| formula | space group | system | method | calculated E$_{gap}$ [eV] | observed |
|---|---|---|---|---|---|
| AgGaO2 | Pna21 | (100) surface, 8.2 Å film | HSE06 | 1.67 | bulk AgGaO2 (Pna21): band gap = 2.19 eV (powder) |